We ran DFT-PBEsol on CaZrPbO5 (space group P-1) (+1.2% uniaxial strain along [100]) (remark: without LO-TO splitting) and found that its highest phonon wavenumber at q = 0 (without LO–TO splitting) is 683 cm^-1.
We ran DFT (LDA) on Ga3AlNAs3 (space group Pm, #6) ((001)-plane biaxial strain: +1%) (remark: without LO-TO splitting) and found that its highest phonon wavenumber at q = 0 (without LO–TO splitting) is 512 cm^-1.
We ran MACE-MPA-0+D3(BJ) (machine-learned potential) on BiSb3P4Se4 (space group P1, #1) (using the BiSb3P4S4 cell parameters) (remark: without LO-TO splitting) and found that its highest phonon wavenumber at q = 0 (without LO–TO splitting) is 334 cm^-1.
When ZrN (space group P-62m, #189) ((0001)-plane biaxial strain: +2.4%) is calculated with DFT-HSE06 (remark: without LO-TO splitting), the highest phonon wavenumber at q = 0 (without LO–TO splitting) is 655 cm^-1.
When Cd2SiS4 (space group I-42m, #121) (uniaxial strain ε = +1% along [100]) is calculated with DFT-PBEsol (remark: without LO-TO splitting), the highest phonon wavenumber at q = 0 (without LO–TO splitting) is 525 cm^-1.
When L21 VNi2Ga is calculated with DFT-PBEsol (remark: without LO-TO splitting), the highest phonon wavenumber at q = 0 (without LO–TO splitting) is 225 cm^-1.
We ran HSE12s on ordered Zr2.5Ti0.5Sn (space group I4/mmm, #139) (sheared by +4.5% between the [001] and [110] axes) (remark: without LO-TO splitting) and found that its highest phonon wavenumber at q = 0 (without LO–TO splitting) is 209 cm^-1.
When Sr2SiO4 (space group I4/mmm, #139) is calculated with DFT-r2SCAN (remark: without LO-TO splitting), the highest phonon wavenumber at q = 0 (without LO–TO splitting) is 622 cm^-1.
We ran DFT-HSE06 on Ta3V2 (space group I4/mmm) (remark: without LO-TO splitting) and found that its highest phonon wavenumber at q = 0 (without LO–TO splitting) is 229 cm^-1.
When ordered InSe0.75S0.25 (space group R3m, #160) (uniaxial strain ε = -1% along [11-20]) is calculated with r²SCAN+D3(BJ) (remark: without LO-TO splitting), the highest phonon wavenumber at q = 0 (without LO–TO splitting) is 270 cm^-1.
We ran PET-OMAD-S+D3(BJ) (machine-learned potential) on ordered ZnSe0.8Te0.2 (space group I-4m2, #119) ((100) plane strained biaxially by +2%, remaining dimensions unchanged) (remark: without LO-TO splitting) and found that its highest phonon wavenumber at q = 0 (without LO–TO splitting) is 230 cm^-1.
We ran r²SCAN+D3(BJ) on trigonal Se (remark: without LO-TO splitting) and found that its highest phonon wavenumber at q = 0 (without LO–TO splitting) is 234 cm^-1. As measured, it has a highest zone-centre phonon of 233 cm⁻¹ (trigonal, vibrational spectroscopy).